Calculated properties

At the rVV10 level, a two-dimensional structure of PdSeO$_3$ in C2/m (2 layers) shows a directionally averaged hole effective mass (harmonic mean) of 1.639 m_0.

According to DFT-r2SCAN, Hf$_2$PdGe$_2$ (hafnium palladium germanide) in P4/mbm has a density of states within about 0.4 eV of the Fermi energy of 0.360 states/eV per atom.

According to DFT-PBEsol, MgCd$_2$Y$_3$Au$_2$Ag in Amm2 has an incompressibility of 82 GPa.

At the DFT-r2SCAN level, the point defect Ru$_{\mathrm{Fe}}$ in Sr$_3$TiFe$_2$O$_9$ (strontium titanium iron oxide) in P$\bar{3}$m1 (1 in 6) (remark: doubtful) shows a spin polarization around the Fermi energy of 32.08 %.

At the GW (G0W0 from r²SCAN) level, BaZrO$_3$ (barium zirconium oxide) in I4/mcm shows a calculated largest eigenvalue gap in the neighborhood of the Fermi level of 4.755 eV and a calculated energy of the lowest unoccupied state relative to the highest occupied state of 4.755 eV. Experimentally, BaZrO3 (Pm-3m) has an optical gap of 4.76 eV (assuming an indirect gap, at an unstated temperature, from a Tauc plot of transmission, on a single crystal).

At the DFT-PBEsol level, a (10$\bar{1}$0) slab of Y-Ru-Al-Sn compound Y$_3$RuAl$_3$Sn$_2$ in P$\bar{6}$2m (6.2 Å film) shows a density of states within about 0.2 eV of the Fermi energy of 0.903 states/eV per atom.

According to DFT-r2SCAN, a (100) slab of BaSr$_3$Sb$_2$O in I4mm (5.0 Å film) has a γ$_{surf}$ of 0.6 J m⁻².

At the DFT-HSE06 level, In$_4$GaAs$_2$Sb$_3$ in I$\bar{4}$m2 shows a calculated energy of the lowest unoccupied state relative to the highest occupied state of 0.154 eV.

According to mBEEF, In4GaAs4Sb in I-4m2 (remark: doubtful: it includes the strain energy of another functional's geometry) has a formation energy from the elements of -0.3 eV/atom.

According to DFT-HSE06, the (101) surface of scheelite-type CaMoO4 in I41/a (14.2 Å film) has an average nearest-neighbor distance of 1.860 Å, a geometric slab thickness excluding atomic radii of 13.30 Å and a minimum interatomic distance of 1.730 Å.

According to optB88-vdW, Sb substituting for Sn in Ag5InSn in P4/mmm (1 in 4) (remark: doubtful: it includes the strain energy of another functional's geometry) has a substitutional energy of -0.1 eV.

At the DFT-HSE06 level, the Ca-Cu-Ga compound CaCu$_2$Ga$_3$ in P6/mmm shows a density of states within about 0.4 eV of the Fermi energy of 0.207 states/eV per atom.

At the HSEsol level, Ag2HgSiS4 in I-42m shows a calculated largest eigenvalue gap in the neighborhood of the Fermi level of 1.554 eV and a calculated energy of the lowest unoccupied state relative to the highest occupied state of 1.554 eV.

According to DFT-HSE06, the (001) surface of AgAuCuSn in P21/m (10.4 Å film) has a calculated band gap of 0.0 eV.

According to r²SCAN+rVV10, the point defect As$_{\mathrm{S}}$ (site 2 of 2) in a sheet of Mo$_3$S$_2$Se$_4$ (16.7% As) has a total magnetic moment per cell of 0.998 μ_B and a largest local spin magnetic moment μ$_{spin}$ of 0.159 μ_B.

At the SCAN level, Co$_4$Se$_5$S$_3$ in R3 (remark: doubtful: it includes the strain energy of another functional's geometry) shows a formation energy from the elements of -0.3 eV/atom.

According to DFT (LDA), a (001) film of CaPtH4 (thickness ≈ 10 Å, indices referred to the ordered cell) has an electron affinity (EA) of 4.8 eV.

At the AM05 level, a (001) slab of Sr-Ca-Au compound SrCa$_4$Au$_2$ in P2$_1$/m (8.1 Å film) shows a work function φ of 1.4 eV.

At the DFT-HSE06 level, a (010) slab of HfPdSi (hafnium palladium silicide) in P2$_1$/m (7.8 Å film) shows a density of states within about 0.2 eV of the Fermi energy of 0.336 states/eV per atom.

According to HLE17, a two-dimensional structure of CoAlCl$_6$ (cobalt aluminum chloride) in C2 (1 layer) has an ionization energy of 9.3 eV.

At the DFT-PBEsol level, the point defect Se$_{\mathrm{P}}$ in Ca$_2$Cu$_4$Si$_3$P in P4mm (1 in 4) shows a density of states within about 0.4 eV of the Fermi energy of 0.253 states/eV per atom.

At the DFT-r2SCAN level, the Sc-Co-Pd-Al compound ScCoPdAl in F$\bar{4}$3m shows a density of states within about 0.2 eV of the Fermi energy of 0.245 states/eV per atom, an average v$_F$ of 6.358 10⁵ m/s, a spin polarization around the Fermi energy of 81.54 % and a largest local spin magnetic moment μ$_{spin}$ of 1.312 μ_B.

According to DD-RSH-CAM, TlCu$_2$InCl$_6$ (thallium copper indium chloride) in R$\bar{3}$ has a calculated largest eigenvalue gap in the neighborhood of the Fermi level of 4.808 eV and a calculated energy of the lowest unoccupied state relative to the highest occupied state of 4.808 eV.

According to DFT-r2SCAN, double perovskite Ba$_2$HoNbO$_6$ has a largest local spin magnetic moment μ$_{spin}$ of 3.912 μ_B.